First-principles data

Compound; Symmetry; Case; observed; Method; Remark; Result
VMo2WTe8; Pm; -; -; optB88-vdW; -; density of states within about 0.4 eV of the Fermi level 0.399 states/eV per atom
α-MgH2; P42/mnm; -; -; DFT (PBE); -; electron effective mass 0.48 electron masses
InAuCs2I6; Pmn21; -; -; DFT (PBE); -; "density 4.771 g/cm³; mean distance to the nearest neighbour 3.060 Å; lattice constant a 4.656 Å; lattice constant b 11.61 Å; lattice constant c 17.24 Å; mean distance from the I site to its first shell of neighbours 2.926 Å"
NbP; P63/mmc; starting model isostructural with NiAs; -; r2SCAN meta-GGA; doubtful; mean Fermi velocity 3.097 10⁵ m/s
Nb4SbAsP2; Pc; -; -; DFT (PBEsol); -; "lattice constant a 4.889 Å; lattice constant b 9.740 Å; lattice constant c 6.292 Å; density 7.591 g/cm³; mean distance to the nearest neighbour 2.534 Å; β of the conventional cell 113.0 °"
B2NP; P-6m2; -; -; rev-vdW-DF2; -; bulk modulus 91 GPa
Hf2LaKO6; P4/mmm; -; -; DFT (PBEsol); -; "elastic constant C33 380.6 GPa; elastic constant C44 76.56 GPa; Poisson's ratio (Hill average) 0.270; longitudinal speed of sound in a polycrystal 6.331 km/s; transverse speed of sound in a polycrystal 3.554 km/s; elastic Debye temperature 493.6 K"
SiSn; Fm-3m; +1.5% biaxial strain in the (001) plane, other dimensions held; -; GFN1-xTB (tight binding); -; lowest optical phonon at the zone centre (negative if imaginary) 282.9 cm⁻¹
In2TeS; Fmmm; -; -; DFT (PBEsol); -; "lattice constant a 6.879 Å; lattice constant b 11.35 Å; lattice constant c 11.50 Å; density 5.760 g/cm³; mean distance to the nearest neighbour 2.810 Å"
Zr2S3Te; Pmn21; -2% equibiaxial strain in (010); -; rev-vdW-DF2; doubtful; density of states within about 0.4 eV of the Fermi level 0.397 states/eV per atom
GeSi5C5Sn; R3; +1% equibiaxial strain in (0001); -; PET-OMAD-S (machine-learned potential); -; "energy relative to the unstrained cell 3.291 meV/atom; mean in-plane stress, positive in tension 4.196 GPa"
perovskite MgGeO3; -; +1% equibiaxial strain in (001); unstrained MgGeO3 (R-3): highest zone-centre phonon 719 cm⁻¹ (powder, 293 K, Raman spectroscopy); DFT (PBEsol); without LO-TO splitting; highest zone-center phonon 728 cm⁻¹
Sn2Pb2Se3S; I4/mmm; pressurized to 0.5 GPa; -; DFT (PBE); -; volume 28.0 Å³ per atom
Ni2Ag6Na8O9; P-3; -; -; PBE+U; -; largest spin moment on one atom 1.780 μB
SnPbCl6; Pmma; -; -; optB88-vdW; -; volume 29.7 Å³ per atom
β-SiC; -; -; hole mass 0.45 m_e (3C); DFT (PBEsol); -; hole mass (harmonic mean over directions) 0.492 m_e